DFT results

| Crystal | Space group | Case | Method | Remark | Formation energy per atom [eV atom⁻¹] | experiment |
|---|---|---|---|---|---|---|
| ordered ZrSe0.75S1.25 | Cm | - | vdW-DF2 | doubtful: it includes the strain energy of another functional's geometry | -1.74 | - |
| Mg2Pt | I4/mcm | - | LDA | doubtful: it includes the strain energy of another functional's geometry | -0.70 | formation enthalpy -195.6 kJ/mol (powder, 298 K, solution calorimetry in tin) |
| intermetallic MoFeIr2 | I-4m2 | - | PET-OMat-S (machine-learned potential) | - | -0.16 | - |
| CuAgCdSiS2Te2 | C2 | - | PBEsol | - | -0.27 | - |
| InGaKCsCl6 | R3 | - | optB88-vdW | - | -1.69 | - |
| intermetallic ZrInSn2 | P4/mmm | - | optB88-vdW | - | -0.11 | - |
| intermetallic LaAu4 | I4/mmm | - | r2SCAN+SOC | - | -0.63 | - |
| strontium hafnium fluoride (SrHfF6) | Fm-3m | starting from the Fm-3m structure | r2SCAN | - | -4.13 | - |